C7H4BrNO (P2_1), at a pressure of 4 GPa by evGW0@r²SCAN => calculated band gap 4.8 eV
Ti3Ru (P4/mmm) by RPA@PBEsol (remark: doubtful: it includes the strain energy of another functional's geometry) => total energy with respect to the Immm structure 38.72 meV/atom
PdTa4 (I4/m), at a pressure of 7.5 GPa by HSE06 => N(E) within ~0.2 eV of E_F 0.667 states/eV per atom
SeOF2 (Pca2_1) by rev-vdW-DF2 => cell volume per atom 16 Å³/atom [experiment: volume = 16.44 Å³/atom (diffraction)]